First-principles data

| Compound | Symmetry | System | Method | Remark | Result | expt. |
|---|---|---|---|---|---|---|
| Si$_7$C | Pm | As substitutional on Si (site 2 of 7), substituted fraction x = 1/28 | OFR2 | - | density of states within about 0.4 eV of the Fermi level 0.140 states/eV per atom | - |
| WN | Pm-3m | (110) surface, 6.7 Å film | PET-OMat-S (machine-learned potential) | - | surface energy 2.99 J/m² | - |
| M'-gadolinium tantalate | - | Ge substitutional on Ta, substituted fraction x = 1/4 | vdW-DF2 | - | net spin moment of the cell 27 μB; largest spin moment on one atom 6.752 μB | - |
| Ni8CuAg5 | Amm2 | - | GGA-PBEsol | - | energy of formation 0.17 eV per atom | - |
| CdHgSSe | P3m1 | neutral Hg vacancy (next to 3 S and 1 Se), 36-atom cell, from the pure elements | PBEsol+D3(BJ) | doubtful: it includes the strain energy of another functional's geometry | defect formation energy 2.64 eV | - |
| BaSbH | P1 | Ge substitutional on Sb (7-fold site), substituted fraction x = 1/12 | GGA-PBEsol | doubtful | net spin moment of the cell 0.477 μB; largest spin moment on one atom 0.129 μB | - |
| Co$_3$NiSi$_8$ (cobalt nickel silicide) | P4/mmm | - | HSE12 | - | density of states within about 0.4 eV of the Fermi level 0.198 states/eV per atom | - |
| intermetallic Ti$_3$NbCo$_8$ | Cm | neutral Ti vacancy (next to 12 Co, 3 Nb and 1 Ti), 36-site supercell, all Δμ = 0 relative to the elemental phases | r2SCAN+rVV10 | - | defect formation energy 2.83 eV | - |
| intermetallic Pt$_5$Cu$_6$Zn | Immm | - | r²SCAN | - | lattice constant a 3.834 Å; lattice constant b 7.267 Å; lattice constant c 11.47 Å; density 14.78 g/cm³; mean distance to the nearest neighbour 2.605 Å; shortest distance between two atoms 2.577 Å | - |
| NbMo$_3$S$_2$Se$_6$ | P3m1 | neutral Mo vacancy (site 3 of 3), 36-site supercell, all Δμ = 0 relative to the elemental phases | HSE | doubtful: it includes the strain energy of another functional's geometry | defect formation energy 6.34 eV | - |
| Sc$_3$In$_3$Ga$_2$N$_8$ (scandium indium gallium nitride) | C2/m | - | r2SCAN+D3(BJ)-ATM | - | calculated widest gap near the Fermi level 1.885 eV; calculated gap between filled and empty levels 1.885 eV | - |
| (101) intermetallic Mg$_2$TiAu$_3$ surface | P4/mmm | thickness t = 6.0 Å | HSE | doubtful | density of states within about 0.2 eV of the Fermi level 0.378 states/eV per atom; spin polarisation near the Fermi level -0.25 % | - |
| (110) intermetallic CaZnSn surface | F-43m | thickness t = 11.7 Å | sX-LDA | - | calculated band gap 0.00 eV | - |
| Ti2GaN | P63/mmc | Zr substituting for Ti, 1 in 16 | r²SCAN | - | substitution energy 0.47 eV | - |
| Ba$_3$Hf$_3$AsP$_5$ | Cm | - | PET-OMat-S (machine-learned potential) | - | transverse speed of sound in a polycrystal 2.599 km/s; elastic Debye temperature 293.2 K | - |
| TaRu$_3$Si$_2$ (tantalum ruthenium silicide) | P4/mmm | (110) surface plane, thickness t = 8.2 Å | HSE | - | density of states within about 0.2 eV of the Fermi level 0.361 states/eV per atom | - |
| Ta2W3TiC6 | P4mm | Ge substituting for C (next to 4 Ta and 2 W), 1 in 24 | r2SCAN+SOC | - | substitution energy 4.43 eV | - |
| Sc3AlO6 | Cmc21 | N substituting for O (site 2 of 4), 1 in 24 | GGA-PBEsol | - | calculated widest gap near the Fermi level 2.788 eV; calculated gap between filled and empty levels 0.843 eV | - |
| D023 MgAg3 | I4/mmm | (100) surface, 6.1 Å film | r2SCAN+rVV10 | - | density of states within about 0.2 eV of the Fermi level 0.327 states/eV per atom | - |
| intermetallic Ag$_3$Cu$_2$ | R-3m | - | BEEF-vdW | - | density of states within about 0.4 eV of the Fermi level 0.284 states/eV per atom | - |
| Na3LiWO5 | P-1 | neutral Na-on-Li antisite, 40-atom cell | HSE | - | calculated widest gap near the Fermi level 5.144 eV; calculated gap between filled and empty levels 5.144 eV | - |
| Sr2TaNbN2O4 | I4 | - | GGA-PBEsol | - | longitudinal speed of sound in a polycrystal 6.281 km/s; transverse speed of sound in a polycrystal 3.744 km/s; elastic Debye temperature 524.3 K | - |
| intermetallic RhZn$_{15}$ | P312 | neutral C interstitial, 48-atom simulation cell, Rh-rich chemical potentials | GGA-PBEsol | - | defect formation energy 3.15 eV | - |
| Ba$_2$IrO$_4$ (barium iridium oxide) | P4/mmm | - | GGA-PBEsol | not the ground state; doubtful: the moment doesn't fit the electron count, so bands are partly filled on this k-mesh | density of states within about 0.4 eV of the Fermi level 0.432 states/eV per atom; spin polarisation near the Fermi level -17.26 %; largest spin moment on one atom 1.172 μB | Ba2IrO4 (I4/mmm): ordered moment = 0.34 μB (for Ir, muon spin rotation) |